First-principles data

## ordered Zn0.25Cd0.75Te (P-43m, No. 215)
LDA results
volumetric mass density: 6.052 g/cm3
nearest-neighbor distance averaged over all atoms: 2.674 Å
a: 6.304 Å
average bond length from Cd to its 4 closest atoms: 2.770 Å
average bond length from Zn to its 4 closest atoms: 2.616 Å

## Mg5Zn3Se6Te2 (P1, No. 1)
LDA results
volumetric mass density: 4.261 g/cm3
nearest-neighbor distance averaged over all atoms: 2.485 Å
a: 7.953 Å
unit-cell edge length b: 7.967 Å
lattice parameter c: 8.335 Å
average bond length from Zn to its 4 closest atoms: 2.489 Å

## ordered SnSe1.75S0.25 (R3m, No. 160)
PBE results
volumetric mass density: 5.293 g/cm3
nearest-neighbor distance averaged over all atoms: 2.707 Å
a: 7.744 Å
lattice parameter c: 19.20 Å
average bond length from S to its 3 closest atoms: 2.632 Å
average bond length from Se to its 3 closest atoms: 2.747 Å

## In2Ga3As3Sb2 (Cm)
PBE results
volumetric mass density: 5.278 g/cm3
nearest-neighbor distance averaged over all atoms: 2.578 Å
a: 14.32 Å
unit-cell edge length b: 4.326 Å
lattice parameter c: 10.58 Å
cell angle beta (conventional cell): 119.4 deg

## tetragonal NaTaO3 (P4/mbm)
PBE results
volumetric mass density: 6.814 g/cm3
nearest-neighbor distance averaged over all atoms: 2.106 Å
a: 5.548 Å
lattice parameter c: 3.989 Å
average bond length from Ta to its 6 closest atoms: 1.996 Å
observed: a = 5.508, c = 3.882 Å (tetragonal perovskite, powder, sol-gel, 50 nm crystallites, X-ray diffraction); NaTaO3 (Pnma): density 7.127 g/cm³ (single crystal)

## ScV3NiN5 (Amm2, No. 38)
PBEsol results
volumetric mass density: 3.699 g/cm3
nearest-neighbor distance averaged over all atoms: 1.810 Å
a: 3.131 Å
unit-cell edge length b: 9.766 Å
lattice parameter c: 9.588 Å
average bond length from V to its 3 closest atoms: 1.820 Å

## V2MnGaO6 (R3, No. 146)
PBEsol results
volumetric mass density: 5.390 g/cm3
nearest-neighbor distance averaged over all atoms: 1.934 Å
a: 5.048 Å
lattice parameter c: 13.51 Å
average bond length from Mn to its 6 closest atoms: 2.087 Å
average bond length from Ga to its 6 closest atoms: 2.015 Å

## Sc8AlInN10 (P2/m, No. 10)
LDA results
volumetric mass density: 4.934 g/cm3
nearest-neighbor distance averaged over all atoms: 2.184 Å
a: 5.432 Å
unit-cell edge length b: 3.135 Å
lattice parameter c: 12.80 Å
cell angle beta (conventional cell): 98.00 deg

## ordered Al0.75Ga0.25F3 (Im-3m, No. 229)
PBEsol results
volumetric mass density: 3.157 g/cm3
nearest-neighbor distance averaged over all atoms: 1.813 Å
a: 7.358 Å
average bond length from Al to its 6 closest atoms: 1.822 Å
average bond length from Ga to its 6 closest atoms: 1.892 Å

## IrRuNi2Cu4Al8 (Immm, No. 71)
PBE results
volumetric mass density: 6.975 g/cm3
nearest-neighbor distance averaged over all atoms: 2.549 Å
a: 5.921 Å
unit-cell edge length b: 8.412 Å
lattice parameter c: 8.420 Å
average bond length from Ru to its 14 closest atoms: 2.732 Å

## SnGeCSi5 (Cm, No. 8)
r²SCAN results
volumetric mass density: 3.736 g/cm3
nearest-neighbor distance averaged over all atoms: 2.175 Å
a: 12.58 Å
unit-cell edge length b: 3.755 Å
lattice parameter c: 6.565 Å
cell angle beta (conventional cell): 99.78 deg

## Al5GaP2As4 (Cm, No. 8)
PBEsol results
volumetric mass density: 3.559 g/cm3
nearest-neighbor distance averaged over all atoms: 2.399 Å
a: 6.866 Å
unit-cell edge length b: 11.89 Å
lattice parameter c: 6.865 Å
cell angle beta (conventional cell): 109.5 deg

## Pt2TeS3 (P-3m1)
r2SCAN+D3(BJ) results
volumetric mass density: 8.142 g/cm3
nearest-neighbor distance averaged over all atoms: 2.437 Å
a: 7.273 Å
lattice parameter c: 5.466 Å
average bond length from S to its 3 closest atoms: 2.394 Å
average bond length from Te to its 3 closest atoms: 2.682 Å

## NaNbO3 (R3c, No. 161)
PBEsol results
volumetric mass density: 4.567 g/cm3
nearest-neighbor distance averaged over all atoms: 1.998 Å
a: 5.489 Å
lattice parameter c: 13.70 Å
average bond length from Na to its 6 closest atoms: 2.478 Å
observed: a = 5.481, c = 13.685 Å (12 K, neutron powder diffraction); NaNbO3 (lueshite, Pbcm): density 4.575 g/cm³ (X-ray density)

## ordered Hf0.75Ti0.25O2 (I-42m, No. 121)
PBEsol results
volumetric mass density: 9.237 g/cm3
nearest-neighbor distance averaged over all atoms: 1.970 Å
a: 4.985 Å
lattice parameter c: 10.29 Å
average bond length from Hf to its 4 closest atoms: 2.078 Å
average bond length from Ti to its 4 closest atoms: 1.855 Å

## Ca4Li7Al (P2/m, No. 10)
PBEsol results
volumetric mass density: 1.277 g/cm3
nearest-neighbor distance averaged over all atoms: 3.092 Å
a: 6.067 Å
unit-cell edge length b: 5.867 Å
lattice parameter c: 8.618 Å
cell angle beta (conventional cell): 91.74 deg

## ordered InSb0.5As0.5 (P-4m2, No. 115)
PBE results
volumetric mass density: 5.416 g/cm3
nearest-neighbor distance averaged over all atoms: 2.740 Å
average bond length from As to its 4 closest atoms: 2.710 Å
average bond length from Sb to its 4 closest atoms: 2.830 Å

## ordered TaTe1.5S0.5 (P3m1, No. 156)
PBE+D3(BJ) results
volumetric mass density: 9.056 g/cm3
nearest-neighbor distance averaged over all atoms: 2.685 Å
a: 3.545 Å
lattice parameter c: 13.09 Å
average bond length from Te to its 3 closest atoms: 2.788 Å

## GeO2 (P63/mmc, No. 194)
PBEsol results
volumetric mass density: 2.779 g/cm3
observed: GeO2 (α, tetragonal, P42/mnm): density 6.239 g/cm³ (293 K)

## GeCSi10 (Cm)
PBE results
volumetric mass density: 2.677 g/cm3
nearest-neighbor distance averaged over all atoms: 2.219 Å
a: 16.39 Å
unit-cell edge length b: 3.776 Å
lattice parameter c: 7.529 Å
cell angle beta (conventional cell): 103.3 deg

## Cs4Cd3PbBr12 (Im-3m, No. 229)
r²SCAN results
volumetric mass density: 4.713 g/cm3
nearest-neighbor distance averaged over all atoms: 3.007 Å
a: 11.28 Å
average bond length from Pb to its 6 closest atoms: 2.933 Å
average bond length from Cd to its 6 closest atoms: 2.781 Å

## NaPd2O3 (R-3m, No. 166)
PBE results
volumetric mass density: 5.148 g/cm3
nearest-neighbor distance averaged over all atoms: 2.118 Å
a: 6.147 Å
lattice parameter c: 16.79 Å
average bond length from Na to its 6 closest atoms: 2.499 Å

## Ta3Nb2Si2C3 (Imm2)
PBEsol results
volumetric mass density: 10.31 g/cm3
nearest-neighbor distance averaged over all atoms: 2.273 Å
a: 3.225 Å
unit-cell edge length b: 4.839 Å
lattice parameter c: 16.94 Å
average bond length from C to its 6 closest atoms: 2.318 Å

## YScAl2O6 (R3, No. 146)
LDA results
volumetric mass density: 4.606 g/cm3
nearest-neighbor distance averaged over all atoms: 1.950 Å
a: 5.142 Å
lattice parameter c: 13.41 Å
average bond length from Al to its 6 closest atoms: 1.938 Å
average bond length from Sc to its 6 closest atoms: 2.063 Å